First-principles data

Formula & Symmetry & Case & Theory & Remark & Result & experimental value \\
\hline
orthorhombic ZnGeN2 & Pna21 & - & r2SCAN, averaged at 300 K & - & mean hole mass 1.34 mₑ & - \\
SbBO3 & R3c & - & hybrid DFT (HSE06) & - & calculated least direct gap 4.66 eV; calculated band gap with spin-orbit coupling 4.64 eV & - \\
AuCu3-type YIn$_{3}$ & Pm-3m & - & DFT (r2SCAN) & - & resistivity at 300 K 13.2 μΩ cm & resistivity 8 μΩ cm (single crystal, 295 K, four-wire resistance) \\
cubic magnesium zirconium telluride MgZr$_{2}$Te & Fm-3m & - & r2SCAN+rVV10, from the optical spectrum & - & plasma energy of the free electrons 4.15 eV & - \\
Au1 Br1 Te2 & Cmcm & - & r2SCAN+rVV10 & - & ratio of the highest to the middle plasma frequency 1.4 & - \\
YAlGe & Cmcm & - & DFT (PBEsol) & - & resistivity at 300 K 18.8 μΩ cm & - \\
orthorhombic titanium monoboride (TiB) & Cmcm & - & r2SCAN, from the Fermi surface & - & mean plasma frequency 4.73 eV & - \\
hexagonal Hf$_{3}$Zr$_{3}$RhIn$_{2}$ intermetallic & P-62m & - & DFT (r2SCAN) & - & density 9.71 g/cm³; energy above competing phases 13 meV/atom; cohesive energy 5.57 eV/atom; states at Fermi level 1.14 per eV per atom & - \\
tetragonal sodium ytterbium nickel hydride NaYbNiH$_{4}$ & I4mm & - & DFT (r2SCAN) & the magnetic order is undecided & magnetic moment 0.00 μB/atom & - \\
Ca4P2Se & I-42d & - & DFT (r2SCAN) & - & volume 24.1 Å³/atom & - \\
hexagonal lanthanum trihydroxide & P6$_{3}$/m & - & hybrid DFT (HSE06) & - & magnetic moment 0.00 μB/atom & - \\
orthorhombic NaHg intermetallic & Pmma & - & DFT (PBEsol) & - & formation energy -0.24 eV/atom & NaHg (Cmcm): formation enthalpy -42.6 kJ/mol (298 K) \\
post-perovskite sodium magnesium trifluoride & - & - & r2SCAN, of the electrons alone, at long wavelengths & - & refractive index 1.385; birefringence 0.009 & NaMgF3 (Pnma): refractive index 1.364 (at 589 nm, 298 K, mean refractive index in sodium light); NaMgF3 (neighborite, Pnma): size of the birefringence 0.003 (at 589 nm) \\
tetragonal lanthanum ruthenium gallium hydride LaRu$_{2}$Ga$_{2}$H & P4/mmm & - & DFT (r2SCAN) & - & calculated band gap 0.00 eV & - \\
tetragonal yttrium nickel carbide YNiC & P4$_{2}$/mmc & - & DFT (r2SCAN) & - & formation energy -0.47 eV/atom & - \\
α-titanium nitride bromide & Pmmn & - & DFT (r2SCAN) & - & electronic permittivity by r2SCAN 7.84 & - \\
orthorhombic rubidium ytterbium bromide RbYbBr$_{3}$ & Pnma & - & DFT (r2SCAN) & - & volume 35.1 Å³/atom & - \\
trigonal manganese arsenide Mn$_{3}$As$_{2}$ & P-3m1 & element: Mn & r2SCAN+U+V & - & mean U by linear response in r2SCAN 4.88 eV; mean V to the ligands by linear response in r2SCAN 0.23 eV & - \\
cubic CoCuAl$_{2}$ intermetallic & Fm-3m & - & DFT (r2SCAN) & - & spin polarisation of the current, negative for the minority spin 0.0 %; lowest plasma frequency of any direction 4.41 eV; highest plasma frequency of any direction 4.41 eV; mean product of resistivity and mean free path 13.7 10⁻¹⁶ Ω m²; resistivity times mean free path, along the best axis 13.7 10⁻¹⁶ Ω m²; resistivity times mean free path, along the worst axis 13.7 10⁻¹⁶ Ω m² & - \\
orthorhombic Zr$_{3}$O$_{3}$N$_{2}$ & Cmcm & - & DFT (r2SCAN) & - & formation energy -2.90 eV/atom & - \\
V2Si & I4/mmm & - & DFT (PBE) & - & formation energy -0.43 eV/atom & - \\
CdI2-type zirconium(IV) selenide & - & - & r2SCAN+D4 & - & volume 26.1 Å³/atom & - \\
trigonal barium zinc oxide (BaZnO$_{2}$) & P3$_{1}$21 & - & DD-r2SCANH with spin-orbit coupling & - & calculated band gap 5.00 eV & - \\
monoclinic ordered InSe$_{0.5}$S$_{0.5}$ & C2/c & - & r2SCAN+rVV10 & - & volume 24.0 Å³/atom & - \\
triclinic calcium tin fluoride CaSn$_{2}$F$_{6}$ & P-1 & - & r2SCAN+rVV10 & - & formation energy -3.06 eV/atom & - \\
Heusler Cu$_{2}$HfAl & Fm-3m & - & PBEsol with the coupling to phonons & - & Sommerfeld coefficient γ 3.83 mJ/(mol K²) & - \\
LuCuTe2 & P2/m & - & r2SCAN+rVV10 & - & static dielectric constant 17.8 & - \\
rhombohedral TlBO$_{3}$ & R-3c & - & hybrid DFT (HSE06) & - & calculated least direct gap 2.86 eV; density 7.65 g/cm³; energy above competing phases -16 meV/atom & - \\
elemental gallium-III & I4/mmm & no spin & DFT (r2SCAN) & - & calculated band gap 0.00 eV & Ga (phase not stated): band gap 0 eV (a metal, no gap) \\
ε-NbN & P63/mmc & - & DFT (r2SCAN) & - & formation energy -1.33 eV/atom & NbN (phase not stated): formation enthalpy -59 kcal/mol (298 K) \\
Ca3Al2Ge2 & Immm & - & DFT (r2SCAN) & - & density 3.05 g/cm³; energy above competing phases -12 meV/atom; cohesive energy 3.64 eV/atom; states at Fermi level 0.25 per eV per atom & - \\
La3CuSnO7 & P63 & - & DFT (r2SCAN) & - & formation energy -2.76 eV/atom & - \\